DFT results

[DFT (PBEsol)] Pd₅PtZnAl (P4/mmm): unit cell dimension a = 3.854 Å, c-axis length = 7.697 Å, ρ_calc = 11.91 g/cm³, avg. NN distance r_NN = 2.718 Å, average distance from Pt to its 12 nearest neighbors = 2.719 Å, average distance from Pd to its 12 nearest neighbors = 2.725 Å
[DFT (PBE)] GaFeO3 (R32), Si substituting for Ga, 1 in 8 (remark: not the ground state): unit cell dimension a = 5.071 Å, c-axis length = 13.61 Å, ⟨d_NN⟩ (dopant site, 6-fold coordination) = 1.840 Å, volumetric strain based on volume per atom = -2.459 %
[DFT (PBEsol)] ordered Ga₀.₅Al₀.₅N (Cm): unit cell dimension a = 16.34 Å, lattice parameter b = 3.147 Å, c-axis length = 5.093 Å
[DFT-LDA] NaYF4, (11-20) film, about 8 Å thick ({110} on the underlying cubic axes): unit cell dimension a = 6.464 Å, lattice parameter b = 6.620 Å, avg. NN distance r_NN = 2.164 Å, separation of the outermost nuclei along the surface normal = 5.889 Å
[DFT (PBE)] YSc₂In₂N₅ (Immm), Si on the N site (next to 2 In and 4 Sc), 4% Si-doped: unit cell dimension a = 3.342 Å, lattice parameter b = 4.758 Å, c-axis length = 16.65 Å, ⟨d_NN⟩ (dopant site, 6-fold coordination) = 2.568 Å, volumetric strain based on volume per atom = 3.442 %
[r2SCAN meta-GGA] strontium disilicide (P4₁32): unit cell dimension a = 6.544 Å [experimental value: a = 6.535 Å (diffraction)]
[DFT (PBE)] ordered W₀.₅Mo₀.₅O₃ (P4mm): unit cell dimension a = 5.314 Å, c-axis length = 4.082 Å
[DFT (PBEsol)] Si₃H, two-dimensional (2D) nanosheet: unit cell dimension a = 3.841 Å, separation of the outermost nuclei along the surface normal = 10.04 Å
[DFT (PBEsol)] CoPt₂Cu (Pmmm): unit cell dimension a = 2.707 Å, lattice parameter b = 3.584 Å, c-axis length = 5.411 Å, ρ_calc = 16.22 g/cm³, avg. NN distance r_NN = 2.618 Å, smallest interatomic separation = 2.614 Å
[DFT (PBEsol)] ordered W₀.₅Mo₀.₅N (Imm2): unit cell dimension a = 2.847 Å, lattice parameter b = 5.703 Å, c-axis length = 4.934 Å, ρ_calc = 12.76 g/cm³, avg. NN distance r_NN = 2.157 Å, smallest interatomic separation = 2.157 Å
[r2SCAN meta-GGA] KCdSb (P4/nmm): unit cell dimension a = 4.821 Å, c-axis length = 8.302 Å [experimental value: a = 4.778, c = 8.277 Å (tetragonal, powder XRD)]
[DFT (PBEsol)] Ba2RuTaO6 (Fm-3m): unit cell dimension a = 8.049 Å
[DFT (PBEsol)] ordered MgS₀.₂₅Se₀.₇₅ (Pm): unit cell dimension a = 6.688 Å, lattice parameter b = 4.168 Å, c-axis length = 7.227 Å
[DFT (PBE)] Cd₃ZnS₂Se₂ (Pm), Ga on the Cd site (site 3 of 3), substitution level 1/12: unit cell dimension a = 7.292 Å, lattice parameter b = 4.195 Å, c-axis length = 7.287 Å, volumetric strain based on volume per atom = -0.212 %
[DFT (PBE)] Ga₃As₂Sb (P3m1): unit cell dimension a = 4.181 Å, c-axis length = 20.48 Å
[DFT (PBEsol)] Ga2AlN3 (P3m1): unit cell dimension a = 3.158 Å, c-axis length = 15.37 Å
[r2SCAN meta-GGA] rutile-type manganese(II) fluoride, Bi on the Mn site, substitution level 1/8: unit cell dimension a = 4.905 Å, c-axis length = 3.426 Å, ⟨d_NN⟩ (dopant site, 6-fold coordination) = 2.412 Å, volumetric strain based on volume per atom = 5.650 %
[DFT (PBEsol)] body-centered cubic barium: unit cell dimension a = 4.885 Å, ρ_calc = 3.912 g/cm³, avg. NN distance r_NN = 4.231 Å, average distance from Ba to its 8 nearest neighbors = 4.231 Å [experimental value: a = 5.025 Å (cI2), density 3.58 g/cm³ (bcc)]
[DFT (PBEsol)] SnGeSi₂O₈ (Cmmm): unit cell dimension a = 6.146 Å, lattice parameter b = 6.301 Å, c-axis length = 5.753 Å
[r2SCAN meta-GGA] Y2Zn17 (R-3m): unit cell dimension a = 8.867 Å, c-axis length = 12.95 Å [experimental value: a = 8.972, c = 13.141 Å (diffraction)]
[r2SCAN meta-GGA] MgCd2Zn3O6 (Cm), Sn substituting for Cd (site 2 of 2), 1 in 6: unit cell dimension a = 12.52 Å, lattice parameter b = 3.348 Å, c-axis length = 7.873 Å, ⟨d_NN⟩ (dopant site, 4-fold coordination) = 2.102 Å, volumetric strain based on volume per atom = 0.111 %
[DFT (PBEsol)] tetragonal rutile vanadium dioxide: unit cell dimension a = 4.539 Å, c-axis length = 2.808 Å [experimental value: a = 4.53, c = 2.869 Å (rutile, high-temperature tetragonal phase)]
[r2SCAN meta-GGA] hcp Ag (P63/mmc), B substituting for Ag, 1 in 36: unit cell dimension a = 2.908 Å, c-axis length = 4.756 Å, ⟨d_NN⟩ (dopant site, 12-fold coordination) = 3.006 Å, volumetric strain based on volume per atom = 0.075 %
[DFT (PBEsol)] BaAlBO₃F₂ (P6̄2c), Sr on the Ba site, substitution level 1/6: unit cell dimension a = 4.862 Å, c-axis length = 9.263 Å, ⟨d_NN⟩ (dopant site, 12-fold coordination) = 2.815 Å, volumetric strain based on volume per atom = -1.443 %
[PBE+D3(BJ)] Bi2Sb2As3Br3 (Cm): unit cell dimension a = 15.18 Å, lattice parameter b = 4.053 Å, c-axis length = 9.179 Å, ρ_calc = 6.621 g/cm³, avg. NN distance r_NN = 2.751 Å, β angle of the conventional unit cell = 90.68 degrees
[DFT (PBEsol)] D023 Pd₃Tl, Pb on the Tl site, 25% Pb-doped: unit cell dimension a = 4.098 Å, c-axis length = 15.42 Å, ⟨d_NN⟩ (dopant site, 12-fold coordination) = 2.843 Å, volumetric strain based on volume per atom = 0.435 %
[DFT-LDA] TiGeC₂ (P6₃mc), Ga on the Ge site, substitution level 1/8: unit cell dimension a = 3.239 Å, c-axis length = 10.83 Å, volumetric strain based on volume per atom = 0.498 %
[DFT (PBEsol)] Li₃In (Fm3̄m), Ag on the Li site (next to 8 Li), substitution level 1/24: unit cell dimension a = 6.557 Å, ⟨d_NN⟩ (dopant site, 8-fold coordination) = 2.786 Å, volumetric strain based on volume per atom = -1.395 %
[DFT (PBE)] PtNiSi₂ (Pmn2₁): unit cell dimension a = 3.520 Å, lattice parameter b = 5.411 Å, c-axis length = 5.850 Å, ρ_calc = 9.236 g/cm³, avg. NN distance r_NN = 2.369 Å, smallest interatomic separation = 2.365 Å
[DFT (PBEsol)] ordered Sn₀.₂₅Ge₀.₅₆₂₅Si₀.₁₈₇₅ (P3m1): unit cell dimension a = 4.131 Å, c-axis length = 27.13 Å
[DFT (PBEsol)] BaPtSi₃ (I4mm), Fe on the Pt site, substitution level 1/5: unit cell dimension a = 4.348 Å, c-axis length = 9.993 Å, ⟨d_NN⟩ (dopant site, 5-fold coordination) = 2.295 Å, volumetric strain based on volume per atom = -1.481 %
[r2SCAN meta-GGA] GeSi2C2Sn (I-4m2), Bi substituting for Sn, 1 in 5: unit cell dimension a = 3.520 Å, c-axis length = 15.17 Å, ⟨d_NN⟩ (dopant site, 4-fold coordination) = 2.287 Å, volumetric strain based on volume per atom = 1.419 %